Calculated properties

Q: What does r2SCAN+rVV10 give for NbAsSe3 [Pnma]?
A: The V/N is 25.0 A^3/atom.

Task: estimate the r2SCAN+rVV10 result for RbCuThS3 [Cmcm, no. 63].
Answer: V/N 25.7 A^3/atom

Task: estimate the r2SCAN result for Sc3Ag2Zn3 [P-62m, no. 189].
Answer: V/N 18.9 A^3/atom

Q: What does r2SCAN give for Ni5InSb [P4/mmm, no. 123]?
A: The V/N is 13.9 A^3/atom.

Task: estimate the r2SCAN result for YCd3 [Cmcm, no. 63].
Answer: V/N 23.3 A^3/atom
Experimentally, it has a volume of 23.13 Å³/atom (diffraction).

Q: What does r2SCAN+rVV10 give for ZnCl2·3H2O [P-1, no. 2]?
A: The V/N is 11.8 A^3/atom.
In the lab, it shows a volume of 12.12 Å³/atom (100 K, diffraction).

Task: estimate the r2SCAN+rVV10 result for Na4PbGe2Se6 [C2].
Answer: V/N 25.3 A^3/atom

Task: estimate the r2SCAN result for CuInCr4S8 [R3m].
Answer: V/N 18.5 A^3/atom

Task: estimate the r2SCAN result for Ac2ZnPtO6 [P21/c].
Answer: V/N 13.1 A^3/atom

Q: What does r2SCAN give for PaPd6Tl [P4/mmm]?
A: The V/N is 17.1 A^3/atom.

Task: estimate the r2SCAN+U result for Cu2Co3O8 [P-1].
Answer: V/N 9.0 A^3/atom

Task: estimate the r2SCAN result for Li4Ag3SrF12 [Im-3, no. 204].
Answer: V/N 11.0 A^3/atom

Task: estimate the r2SCAN result for Y3Mg3RhCuAg [P-6, no. 174].
Answer: V/N 21.9 A^3/atom

Q: What does r2SCAN+U give for InGaMo2O8 [P-3m1, no. 164]?
A: The V/N is 16.6 A^3/atom.

Q: What does r2SCAN give for Ca3Cu9Ga2 [Immm]?
A: The V/N is 17.1 A^3/atom.

Q: What does r2SCAN+U give for K3V(PO4)2 [P-3m1, no. 164]?
A: The V/N is 13.5 A^3/atom.
Experiment gives K3V(PO4)2 (P21/c) a volume of 14.64 Å³/atom (diffraction).

Task: estimate the r2SCAN+rVV10 result for CaLaCuTe3 [Cmcm].
Answer: V/N 30.2 A^3/atom

Task: estimate the r2SCAN result for Ba2Rh3InSn4 [P-4m2, no. 115].
Answer: V/N 24.7 A^3/atom

Task: estimate the r2SCAN result for Mg4RhCu3 [P4/mmm, no. 123].
Answer: V/N 15.0 A^3/atom

Q: What does r2SCAN give for EuCuScSe2S [Cmcm, no. 63]?
A: The V/N is 21.0 A^3/atom.

Task: estimate the r2SCAN result for CaYAg6 [Pm-3, no. 200].
Answer: V/N 20.2 A^3/atom

Q: What does r2SCAN give for SrMgPt2Ga2 [P-3m1, no. 164]?
A: The V/N is 20.2 A^3/atom.

Q: What does r2SCAN give for Ti3Si4 [Cmcm]?
A: The V/N is 14.6 A^3/atom.

Task: estimate the r2SCAN result for Ca3Pd4Zn2 [C2/m].
Answer: V/N 20.8 A^3/atom